When CdHg₃Se₄ (I4̄2m) is calculated with r²SCAN, the lattice constant a is 6.170 Å, the cell length c is 12.35 Å, the mass per unit volume is 7.279 g/cm3, the avg. NN distance rNN is 2.665 Å and the Se–neighbour distance averaged over the 4 closest atoms is 2.672 Å.
When Bi₄GeTe₇ (P3̄m1) (under uniaxial strain of -2.4% in the [112̄0] direction, other dimensions fixed) is calculated with DD-r²SCANH, the theoretical Eg is 0.77 eV. When unstrained Bi4GeTe7 (layered, alternating Bi2Te3 quintuple and GeBi2Te4 septuple layers, PbBi4Te7 type, P-3m1) is measured, the band gap is 0.17 eV (single crystal, 23 K, ARPES).
When BeZnCdTe3 (Cc) is calculated with r²SCAN, the electron effective mass m* is 0.14 mₑ.
When 2H-carborundum (P6₃mc) (+3% shear deformation between [11̄00] and [112̄0]) is calculated with PBEsol, the ε(0) is 10.7. In the lab, unstrained SiC (α, P63mc) shows a static permittivity of 9.7 (298 K, DC).
When Sr2TiNbO6 (I4/m) (+1% uniaxial strain along [110]) is calculated with MACE-MPA-0 (machine-learned potential), the strain energy per atom is 0.942 meV atom⁻¹ and the σ (uniaxial, tension positive) is 2.312 GPa.
We ran MACE-MPA-0 (machine-learned potential) on YSc2N (R-3m) and found that its bulk modulus is 79 GPa.
We ran HISS on Al₃AsIn₂P₄ (R3m) and found that its theoretical Eg^dir is 2.960 eV and its hole eff. mass (directional harmonic avg.) is 0.307 mₑ.
We ran PBEsol on AsGaO₃ (R3m) and found that its V/N is 12.4 Å^3/atom.
When CdHgS₂ (P3m1) is calculated with HISS, the V/N is 25.3 Å^3/atom.
When AlGaInN₃ (Cm) is calculated with PBEsol, the isotropic aggregate VS is 3.923 km s⁻¹ and the elastic-constant Debye temperature TD is 564.8 K.
We ran SCAN on Ir₂LaTa₂ (Fmmm) and found that its density of electronic states g(E) within roughly 0.4 eV on either side of the Fermi level is 0.572 states/eV per atom.
We ran LDA on As₂In₃N (I4̄m2) and found that its V/N is 22.8 Å^3/atom.
We ran DD-r²SCANH on C₄Si₃Ti (P4̄m2) and found that its theoretical Eg is 1.92 eV.
When Au₂CrO₂ (P3̄m1) ((0001) in-plane biaxial strain of -0.5%) is calculated with r²SCAN+rVV10, the spin polarization near EF is 85.95 %, the maximum site-projected spin moment is 2.392 μB, the strain energy per atom is 0.690 meV atom⁻¹ and the ⟨σ∥⟩ (tension positive) is -1.653 GPa.
We ran HSE06 on CdGeSe₇Zn₅ (R3m) (remark: doubtful: it includes the strain energy of another functional's geometry) and found that its E_f is -0.70 eV atom⁻¹.
We ran WC on AgGaSe₄Si (I4̄) and found that its electron effective mass m* is 0.17 mₑ.
When β1-trinickel silicide (under uniaxial strain of -1% in the [110] direction) is calculated with PBEsol, the density of electronic states g(E) within roughly 0.2 eV on either side of the Fermi level is 0.548 states/eV per atom, the mean carrier speed at the Fermi energy is 1.521 10⁵ m/s, the strain energy per atom is 1.065 meV atom⁻¹ and the σ (uniaxial, tension positive) is -3.398 GPa.
We ran PET-OMat-S+D3(BJ) (machine-learned potential) on GaPSe₄ (P4̄2c) (P = 1 GPa) and found that its lowest Γ-point phonon frequency excluding acoustic modes (imaginary reported as negative) is 58.94 cm⁻¹.
We ran HSE06 on Ti2Pt3 (C2/m) and found that its E_f is -1.04 eV atom⁻¹.
We ran PBEsol on Al₃Pb (Pm3̄m) and found that its theoretical Eg is 0.00 eV.
When Al₂MoPt₃ (P4/mmm) (constrained to the MoRu₃Al₂ lattice) is calculated with HSE12s, the theoretical Eg is 0.00 eV.
When RbNaMgO2 (C2/c) (at 15 GPa) is calculated with HSE06, the theoretical Eg is 5.39 eV.
When cadmium carbodiimide (R3̄m) (+3.6% shear deformation between [112̄0] and [11̄00]) is calculated with HSE06, the theoretical Eg^dir is 3.634 eV, the strain energy per atom is 1.582 meV atom⁻¹ and the σ_shear is 1.056 GPa.
We ran GLLB-SC on BaMg₃S₄ (P6₃/mmc) and found that its hole eff. mass (directional harmonic avg.) is 0.567 mₑ.
When CaCoOS (Cmc21) (+4.5% shear strain between [010] and [100]) is calculated with vdW-DF-cx, the maximum site-projected spin moment is 2.087 μB. Experimentally, unstrained CaCoOS (P63mc) has an ordered moment of 2.72 μB (for Co, 8 K, neutron powder diffraction).
We ran MS1 on Cd₄GaLa₂SnZn₂ (C222) and found that its E_f is -0.36 eV atom⁻¹.
We ran PBEsol on MgPd₃Ti₂ (P4/mmm) and found that its V/N is 15.2 Å^3/atom.
We ran MACE-MPA-0 (machine-learned potential) on AlCo₃Ge₂ (P6/mmm) and found that its elastic modulus C44 is 77.14 GPa, its Poisson's ratio νH in the Hill approximation is 0.273, its longitudinal sound speed in the polycrystalline material is 6.314 km s⁻¹, its isotropic aggregate VS is 3.527 km s⁻¹ and its elastic-constant Debye temperature TD is 487.1 K.
We ran HSE06+D3 on Au2N2C2SO (Pm) (+1% biaxial strain in the (001) plane) (remark: without LO-TO splitting) and found that its highest-frequency Γ mode without LO–TO splitting is 2323 cm⁻¹.
We ran MVS on CsRbLi4P2 (Pmm2) (remark: doubtful) and found that its hole eff. mass (directional harmonic avg.) is 0.592 mₑ.
When SrZnSbH (P3m1) is calculated with HLE17, the hole eff. mass (directional harmonic avg.) is 0.199 mₑ.
When As₃Ga₃InP (Pmm2) is calculated with r²SCAN, the V/N is 23.4 Å^3/atom.